r²SCAN+rVV10 run on Cs2MnF4 (I4/mmm) finished: volume = 19.2 Å³ per atom
DFT (r2SCAN) run on Sr2NiIr3 (P63/mmc) finished: volume = 18.7 Å³ per atom
DFT (r2SCAN) run on Na2Cd2Si2O7 (C2) finished: volume = 14.2 Å³ per atom
DFT (r2SCAN) run on Hf2Os3Si (P63/mmc) finished: volume = 16.0 Å³ per atom
DFT (r2SCAN) run on K11Nd2As3 (P-3m1) finished: volume = 56.8 Å³ per atom
DFT (r2SCAN) run on AgCdF5 (C2/c) finished: volume = 15.3 Å³ per atom
HSEsol run on Rb2NaBiF6 (Fm-3m) finished: volume = 17.9 Å³ per atom [experiment: volume = 18.24 Å³/atom (diffraction)]
PBE+U run on FeVSiO5 (C2/c) finished: volume = 11.6 Å³ per atom
DFT (PBE) run on Ca7As3 (P63mc) finished: volume = 30.0 Å³ per atom
HSEsol run on 4H-CdI2 finished: volume = 36.4 Å³ per atom [experiment: CdI2 (P3m1): volume = 35.47 Å³/atom (diffraction)]
DFT (r2SCAN) run on Ba4GaTe5 (C2/m) finished: volume = 42.7 Å³ per atom
r²SCAN+U run on MnF4 (P-1) finished: volume = 11.6 Å³ per atom
DFT (r2SCAN) run on HfNiH (P-1) finished: volume = 11.1 Å³ per atom
DFT (r2SCAN) run on ZrNi4B (R3m) finished: volume = 11.4 Å³ per atom
r²SCAN+rVV10 run on SmBi4 (P4/nbm) finished: volume = 32.8 Å³ per atom
r²SCAN+rVV10 run on Rb2NaAgBr6 (I4/m) finished: volume = 31.9 Å³ per atom
DFT (r2SCAN) run on V2W2GeC3 (P-6m2), no spin finished: volume = 11.2 Å³ per atom
r²SCAN+rVV10 run on Nb2Br7F3 (P-1) finished: volume = 29.4 Å³ per atom
DFT (r2SCAN) run on RuPt3 (Pm-3m) finished: volume = 15.1 Å³ per atom
r²SCAN+U run on Ca9FeO10 (R-3m) finished: volume = 13.3 Å³ per atom
DFT (PBE) run on EuO (Fm-3m) finished: volume = 16.2 Å³ per atom [experiment: volume = 17.01 Å³/atom (diffraction)]
DFT (r2SCAN) run on Sr2BN2Cl (Pnma) finished: volume = 19.9 Å³ per atom [experiment: volume = 19.73 Å³/atom (diffraction)]
DFT (r2SCAN) run on EuRu4P12 (Im-3) finished: volume = 15.4 Å³ per atom
r²SCAN+rVV10 run on BaGeN2 (Cmce) finished: volume = 16.4 Å³ per atom